Computed values

We ran SCAN on Hg3AsS4Cl (P63mc) and found that its volume is 25 Å³ per atom.

We ran GGA-PBE on Sn2SrSe4 (Fdd2) and found that its volume is 31 Å³ per atom. Measurements on Sn2SrSe4 (Fdd2) find a volume of 28.99 Å³/atom (293 K, diffraction).

When half-Heusler SnPtMn is calculated with GGA-PBEsol, the volume is 19 Å³ per atom. When SnPtMn (F-43m) is measured, the volume is 20.48 Å³/atom (diffraction).

We ran rev-vdW-DF2 on KZn4B3O9 (P2/c) and found that its volume is 13 Å³ per atom. When KZn4B3O9 (P2/c) is measured, the volume is 12.70 Å³/atom (diffraction).

We ran r²SCAN on In2Te3 (Imm2) and found that its volume is 37 Å³ per atom. Experimentally, In2Te3 (F-43m) has a volume of 35.18 Å³/atom (diffraction).

When chalcopyrite cadmium silicon arsenide is calculated with r²SCAN+rVV10, the volume is 24 Å³ per atom.

When zinc-blende boron phosphide is calculated with PBE+D3, the volume is 11 Å³ per atom. Experimentally, it has a volume of 11.68 Å³/atom (diffraction).

We ran HSEsol on chromium trifluoride (R-3c) and found that its volume is 12 Å³ per atom.

We ran HSE on 2-MnP4 (P-1) and found that its volume is 14 Å³ per atom. Experiment gives it a volume of 14.61 Å³/atom (diffraction).

When AlB2-type lutetium diboride is calculated with revPBE+D3, the volume is 11 Å³ per atom. In the lab, it shows a volume of 11.26 Å³/atom (diffraction).

We ran r²SCAN+rVV10 on rock-salt cesium hydride (Fm-3m) and found that its volume is 31 Å³ per atom. In experiments on it, the volume is 32.40 Å³/atom (diffraction).

When stannite Cu2ZnGeSe4 (I-42m) is calculated with MS2, the volume is 21 Å³ per atom. Experiment gives it a volume of 21.73 Å³/atom (diffraction).

We ran vdW-DF2 on palladium thiophosphate (P-3m1) and found that its volume is 26 Å³ per atom. In experiments on it, the volume is 22.54 Å³/atom (diffraction).

When CsDyZnTe3 (Cmcm) is calculated with PBE+D3, the volume is 35 Å³ per atom. As measured, it has a volume of 35.46 Å³/atom (153 K, diffraction).

When B33 HfPt (Cmcm) is calculated with PBE0, the volume is 19 Å³ per atom. When HfPt (Pm-3m) is measured, the volume is 16.85 Å³/atom (diffraction).

When MnNa2Ge2Se6 (I4/mcm) is calculated with r²SCAN, the volume is 27 Å³ per atom. Experimentally, MnNa2Ge2Se6 (I4/mcm) has a volume of 26.19 Å³/atom (153 K, diffraction).